Computed values

## wurtzite CuCl in P63mc
GGA-PBEsol results
V/N: 18.5 Å³/atom
measured: volume = 21.25 Å³/atom (diffraction)

## SiC3 in P-4m2, (001) in-plane biaxial strain of +1.5%
PET-MAD-S 1.6+D3(BJ) (machine-learned potential) results
V/N: 8.1 Å³/atom

## silica in I4/mmm
GGA-PBEsol results
V/N: 17.6 Å³/atom
measured: SiO2 (P3221): volume = 12.54 Å³/atom (diffraction)

## MoSnS2Te2 in P-6m2, at 4.5 GPa
rev-vdW-DF2 results
V/N: 21.7 Å³/atom

## ordered MgS0.5Se0.5 in F-43m
PET-OMAD-S+D3(BJ) (machine-learned potential) results
V/N: 23.5 Å³/atom

## Na2GaAlO4 in P-3m1
GGA-PBEsol results
V/N: 11.8 Å³/atom

## TiHfCN in P4/mmm, (001) in-plane biaxial strain of +1%
GGA-PBE results
V/N: 11.3 Å³/atom

## Ba4SbNbS8 in C2/m, -1.2% uniaxial strain along [010]
GGA-PBE results
V/N: 27.9 Å³/atom

## Ga4SbN3 in P-43m
SCAN results
V/N: 15.1 Å³/atom

## ordered Ba0.5Sr0.5ZrS3 in P-6m2
PET-MAD-S 1.6 (machine-learned potential) results
V/N: 25.1 Å³/atom

## ordered Ga0.5Al0.5P in R3m
PBE+D3 results
V/N: 20.6 Å³/atom

## HgV2P4O14 in P-1, -1% biaxial strain in the (010) plane
AM05 results
remark: doubtful
V/N: 11.9 Å³/atom
measured: unstrained HgV2P4O14 (P-1): volume = 12.29 Å³/atom (diffraction)

## Li2BiAsO6 in P4/m
MACE-MPA-0 (machine-learned potential) results
V/N: 11.7 Å³/atom

## LiEuRh in Pnma
PBE+U results
V/N: 21.1 Å³/atom

## CsCdI2Br in Fmmm
DFT-LDA results
V/N: 35.8 Å³/atom

## In6P5As in R3
vdW-DF-cx results
V/N: 26.6 Å³/atom

## TiMo2SnS8 in C2/m, +1.6% biaxial strain in the (001) plane
r²SCAN results
V/N: 21.1 Å³/atom

## Ga3N2P in P3m1, (0001) in-plane biaxial strain of -1.2%
PET-OMAD-S (machine-learned potential) results
V/N: 13.7 Å³/atom

## ordered LiCl0.8Br0.2 in Immm
CHGNet 0.3.0+D3(BJ) (machine-learned potential) results
V/N: 16.8 Å³/atom

## NbMoCo4 in F-43m, (001) in-plane biaxial strain of -1.2%
SevenNet-0 (machine-learned potential) results
V/N: 12.4 Å³/atom

## D022 VPd3
GGA-PBEsol results
remark: not the ground state
V/N: 14.0 Å³/atom
measured: volume = 14.34 Å³/atom (diffraction)

## zirconia in Pca21, uniaxial strain ∥ [100]: -1.2%
MACE-MPA-0 (machine-learned potential) results
V/N: 11.7 Å³/atom
measured: unstrained ZrO2 (Pca21): volume = 11.28 Å³/atom (diffraction)

## ordered W0.5Mo0.5Al5 in P312, (0001) in-plane biaxial strain of -2%
MACE-MPA-0 (machine-learned potential) results
V/N: 14.7 Å³/atom

## W2Mo2SeTe7 in P3m1, -3% biaxial strain in the (0001) plane
optB88-vdW results
V/N: 25.3 Å³/atom

## Ag2Cu3InSn2 in Pm, uniaxial strain ∥ [010]: +1%
MACE-MPA-0 (machine-learned potential) results
V/N: 18.8 Å³/atom

## K2CaC2O6 in R-3m, -2% biaxial strain in the (10-10) plane
GGA-PBEsol results
V/N: 13.3 Å³/atom
measured: unstrained K2CaC2O6 (R-3m): volume = 13.76 Å³/atom (diffraction)

## calcite-type scandium borate, (0001) in-plane biaxial strain of +1.2%
GGA-PBE results
V/N: 10.4 Å³/atom
measured: unstrained ScBO3 (R-3c): volume = 9.93 Å³/atom (diffraction)

## Sn2GeSiO6 in R3
SevenNet-l3i5 (machine-learned potential) results
V/N: 14.9 Å³/atom

## ordered LiTa0.5Nb0.5O3 in R-3
DFT-LDA results
V/N: 10.3 Å³/atom

## PtNi3GeSi3 in Pm, +1.2% biaxial strain in the (001) plane
GGA-PBE results
V/N: 13.6 Å³/atom

## Bi3SbSe3Te3 in Cm, (001) in-plane biaxial strain of +1%
DFT-LDA results
V/N: 30.1 Å³/atom

## GeSb2SeTe3 in R3m, uniaxial strain ∥ [0001]: +2.4%
PET-MAD-S 1.6 (machine-learned potential) results
V/N: 28.7 Å³/atom